Calculated properties

GGA-PBEsol predicts that Ag3Cu3Sn2 [Pm] (-1% biaxial strain in the (100) plane) has an electronic density of states near the Fermi level (within about 0.2 eV) of 0.275 states/eV per atom, a total energy per atom referenced to zero strain of 1.371 meV/atom and a mean in-plane stress (negative in compression) of -1.367 GPa.

When unstrained PbSe (rock salt, Fm-3m) is measured, the density is 8.3 g/cm³ (300 K). GGA-PBE gives clausthalite (lead(II) selenide) ((001) plane strained biaxially by -0.8%) a density ρ of 8.042 g/cm3, an avg. NN distance rNN of 3.081 Å, a distance from selenium to the closest atom in its first coordination shell of 3.081 Å, a first-shell Se bond distance (max.) of 3.112 Å and a strain perpendicular to the (001) plane of 0.171 %.

GGA-PBE predicts that tetragonal TaSnBa2O6 [P4/mmm, #123] has a formation energy of -2.57 eV per atom.

HSE06@PBE gives orthorhombic CdCsI2Br [Pmmm, #47] (+2.4% axial strain in the [010] direction) a calculated energy band gap of 2.17 eV.

GGA-PBEsol predicts that monoclinic MnTi2Ca2O8 [C2/m, #12] ((001) plane strained biaxially by +2%) has a V/N of 12.0 Å^3/atom.

In the lab, GaCo (Pm-3m) shows a volume of 11.98 Å³/atom (diffraction). GGA-PBEsol predicts that B2 GaCo has a V/N of 11.4 Å^3/atom.

LDA predicts that cubic Al3Co [Pm-3m, #221] (-2.4% axial strain in the [111] direction) has an electronic density of states near the Fermi level (within about 0.2 eV) of 0.379 states/eV per atom, a total energy per atom referenced to zero strain of 5.011 meV/atom and a uniaxial stress σ (positive in tension) of -5.383 GPa.

GGA-PBEsol predicts that monoclinic AlGaY2N4 [Cm, #8] has a formation energy of -1.14 eV per atom.

GGA-PBE predicts that monoclinic molybdenum diphosphide [C2/m, #12] ((001) plane strained biaxially by +1.5%) has an electronic density of states near the Fermi level (within about 0.2 eV) of 0.286 states/eV per atom, a total energy per atom referenced to zero strain of 6.827 meV/atom and a mean in-plane stress (negative in compression) of 4.732 GPa.

GGA-PBEsol gives rhombohedral ZnMgO2 [R-3m, #166] a static εr of 16.2.

LDA gives trigonal W2HfN3 [P-3m1, #164] an electronic density of states near the Fermi level (within about 0.2 eV) of 0.420 states/eV per atom.

GGA-PBE predicts that wurtzite boron nitride (-2.4% axial strain in the [1-100] direction) has a ⟨ε⊥⟩ of 0.241 %.

GGA-PBE gives tetragonal PbMg [P4/mmm, #123] ((001) plane strained biaxially by +3.6%) an a-axis lattice constant of 3.828 Å, a unit cell dimension c of 3.662 Å, a density ρ of 7.163 g/cm3, an avg. NN distance rNN of 3.268 Å, a distance from lead to the closest atom in its first coordination shell of 3.268 Å and a first-shell Pb bond distance (max.) of 3.828 Å.

GFN1-xTB (tight binding) gives trigonal Al2Ga6P7As [P3m1, #156] (+2.25% (0001) biaxial strain, out-of-plane dimension fixed) a total energy per atom referenced to zero strain of 11.24 meV/atom and a mean in-plane stress (negative in compression) of 3.393 GPa.

SevenNet-l3i5 (machine-learned potential) gives AgAu3O8 [Amm2] (remark: doubtful: it includes the strain energy of another functional's geometry) a formation energy of 0.25 eV per atom.

LDA gives SnPtS4 [P2/m] an effective mass of electrons of 0.44 m₀.

PET-MAD-S 1.6 (machine-learned potential) predicts that cubic perovskite KSnI3 [Pm-3m] (at 8 GPa) has a lowest zone-centre optic mode frequency (negative when imaginary) of 13.58 cm⁻¹.

GFN1-xTB (tight binding) gives tetragonal NiCoSi4 [P4/mmm, #123] (-0.75% axial strain in the [100] direction) a V/N of 14.1 Å^3/atom.

When SnSe2 (P-3m1) is measured, the band gap is 1.02 eV. HSE06@PBE gives cubic tin(IV) selenide [Fd-3m, #227] a calculated energy band gap of 0.93 eV.

PET-OMAD-S (machine-learned potential) predicts that monoclinic W2TiTa2C5 [C2/m, #12] has a V/N of 10.5 Å^3/atom.

Experimentally, Ni3Pt (Pm-3m) has a saturation moment per atom of 0.38 μB (Cu3Au type (L1_2), ordered, annealed, ordered; extrapolated to 0 K). GGA-PBEsol predicts that Cu3Au-type Ni3Pt has a magnetic moment per atom of 0.62 μB/atom.

MACE-MPA-0 (machine-learned potential) predicts that monoclinic Pt4Ni4Ge3V5 [Pm, #6] has a lowest zone-centre optic mode frequency (negative when imaginary) of 47.26 cm⁻¹.

PET-OMAD-S (machine-learned potential) gives monoclinic zirconium(IV) sulfide [P2_1/c, #14] a V/N of 19.8 Å^3/atom.

When FeBaF4 (Cmc21) is measured, the ordered moment is 4.2 μB (for Fe). RPBE predicts that orthorhombic FeBaF4 [Cmc2_1, #36] has a maximum atom-resolved spin moment of 3.659 Bohr magnetons.

WC predicts that hexagonal VMoS4 [P-6m2, #187] has a magnetic moment per atom of 0.09 μB/atom.

SevenNet-l3i5 (machine-learned potential) gives rhombohedral GaIn2ScO6 [R3, #146] ((0001) plane strained biaxially by -2.4%) a V/N of 11.8 Å^3/atom.

GGA-PBEsol predicts that tetragonal VZrN2 [P4/mmm, #123] (uniaxial strain ∥ [110]: +2.25%, transverse dimensions constant) has an electronic density of states near the Fermi level (within about 0.2 eV) of 0.759 states/eV per atom, an avg. Fermi velocity vF of 3.996 10⁵ m/s, a spin polarization P close to the Fermi level of 39.87 %, a maximum atom-resolved spin moment of 0.883 Bohr magnetons, a total energy per atom referenced to zero strain of 8.258 meV/atom and a uniaxial stress σ (positive in tension) of 10.95 GPa.

Experiment gives unstrained MgTe (P63mc) a volume of 32.42 Å³/atom (diffraction). GGA-PBEsol gives wurtzite magnesium telluride ((0001) plane strained biaxially by -3%) a V/N of 32.3 Å^3/atom.

rigid-ion Morse (force field) predicts that cubic Cr4MgCoO8 [F-43m, #216] (remark: not the ground state) has a V/N of 10.5 Å^3/atom.

CHGNet 0.3.0 (machine-learned potential) gives monoclinic VTiNb2O8 [Cm, #8] a lowest zone-centre optic mode frequency (negative when imaginary) of 65.77 cm⁻¹.

r²SCAN predicts that orthorhombic Cu6SbAsSe8 [Amm2, #38] has a V/N of 22.0 Å^3/atom.

GGA-PBE predicts that orthorhombic Sb4Ga2PNAs4 [C222, #21] has a formation energy of 0.27 eV per atom.